DFT (r2SCAN) run on tetragonal Ga4HgInSe8 (P-42m), biaxially strained by -0.5% in the (001) plane finished: lattice constant a = 5.599 Å, lattice constant c = 11.88 Å, density = 5.465 g/cm³, mean distance to the nearest neighbour = 2.487 Å, shortest distance from Se to its first shell of neighbours = 2.445 Å, longest distance from Se to its first shell of neighbours = 2.679 Å
hybrid DFT (HSE06) run on orthorhombic In6O8TaV (Pmm2), biaxially strained by -1.6% in the (001) plane finished: lattice constant a = 5.830 Å, lattice constant b = 7.753 Å, lattice constant c = 6.967 Å, density = 5.530 g/cm³, mean distance to the nearest neighbour = 2.005 Å, shortest distance from Ta to its first shell of neighbours = 1.841 Å
hybrid DFT (HSE06) run on monoclinic Br2Cl2I2Rb2Te (C2/m), uniaxially strained by -4.5% along [010] finished: lattice constant a = 11.12 Å, lattice constant b = 10.81 Å, lattice constant c = 7.910 Å, density = 3.699 g/cm³, mean distance to the nearest neighbour = 2.855 Å, shortest distance from I to its first shell of neighbours = 2.922 Å
DFT (r2SCAN) run on Zn2Si2As3P (C2) finished: lattice constant a = 12.11 Å, lattice constant b = 5.557 Å, lattice constant c = 5.537 Å, density = 4.423 g/cm³, mean distance to the nearest neighbour = 2.327 Å, β of the conventional cell = 116.8 °
DFT (r2SCAN) run on trigonal Au3BiIn (P3m1), biaxially strained by +3% in the (0001) plane finished: lattice constant a = 4.792 Å, lattice constant c = 5.965 Å, density = 12.80 g/cm³, mean distance to the nearest neighbour = 2.835 Å, shortest distance from Au to its first shell of neighbours = 2.812 Å, longest distance from Au to its first shell of neighbours = 3.726 Å
DFT-PBEsol run on hexagonal Os2Pu (P6_3/mmc) finished: lattice constant a = 5.278 Å, lattice constant c = 8.593 Å, density = 20.01 g/cm³, mean distance to the nearest neighbour = 2.749 Å; vs measured: a = 5.337, c = 8.683 Å (X-ray diffraction), density = 19.2 g/cm³ (MgZn2 type, X-ray)
DFT-PBEsol run on orthorhombic Co5Ge (Cmmm) finished: lattice constant a = 3.511 Å, lattice constant b = 10.51 Å, lattice constant c = 3.478 Å, density = 9.501 g/cm³, mean distance to the nearest neighbour = 2.416 Å
r2SCAN+rVV10 run on tetragonal CO2 (P4_2/mnm), initial structure: P41212 (remark: doubtful) finished: lattice constant a = 4.194 Å
HSE06+D3 run on monoclinic ordered Sn0.5Ge0.5SSe (Cm), biaxially strained by +1% in the (100) plane finished: lattice constant a = 13.75 Å, lattice constant b = 3.649 Å, lattice constant c = 6.328 Å, density = 4.853 g/cm³, mean distance to the nearest neighbour = 2.502 Å, shortest distance from Ge to its first shell of neighbours = 2.440 Å
DFT-PBEsol run on Sr2UCu2S5 (C2/m) finished: lattice constant a = 12.90 Å, lattice constant b = 3.903 Å, lattice constant c = 9.170 Å, density = 5.630 g/cm³, mean distance to the nearest neighbour = 2.456 Å, β of the conventional cell = 116.5 °
r2SCAN+D3(BJ) run on monoclinic HfS6TaZr (Cm) finished: lattice constant a = 13.29 Å, lattice constant b = 3.536 Å, lattice constant c = 8.500 Å, density = 5.562 g/cm³, mean distance to the nearest neighbour = 2.495 Å, β of the conventional cell = 106.0 °
DFT (r2SCAN) run on monoclinic AgAlCu2 (Pm), uniaxially strained by -1.2% along [010] finished: lattice constant a = 4.578 Å, lattice constant b = 2.746 Å, lattice constant c = 8.930 Å, density = 7.886 g/cm³, mean distance to the nearest neighbour = 2.586 Å, shortest distance from Cu to its first shell of neighbours = 2.540 Å
DFT (r2SCAN) run on tetragonal RuS4Sr2 (I4/mmm) finished: lattice constant a = 4.542 Å, lattice constant c = 15.47 Å, density = 4.209 g/cm³, mean distance to the nearest neighbour = 2.538 Å, shortest distance from Ru to its first shell of neighbours = 2.271 Å, longest distance from Ru to its first shell of neighbours = 2.536 Å
DFT (r2SCAN) run on Mg2Zn5S7 (R3m) finished: lattice constant a = 3.858 Å, lattice constant c = 66.56 Å, density = 3.483 g/cm³, mean distance to the nearest neighbour = 2.352 Å
DFT-PBEsol run on tetragonal Co5Mn4 (I4/mmm) finished: lattice constant a = 8.400 Å, lattice constant c = 2.792 Å, density = 8.672 g/cm³, mean distance to the nearest neighbour = 2.415 Å
DFT (r2SCAN) run on tetragonal ordered CdS0.4Se0.6 (I4/mmm), uniaxially strained by -2.4% along [001] finished: lattice constant a = 3.995 Å, lattice constant c = 27.29 Å, density = 6.581 g/cm³, mean distance to the nearest neighbour = 2.689 Å, shortest distance from Cd to its first shell of neighbours = 2.609 Å, longest distance from Cd to its first shell of neighbours = 2.826 Å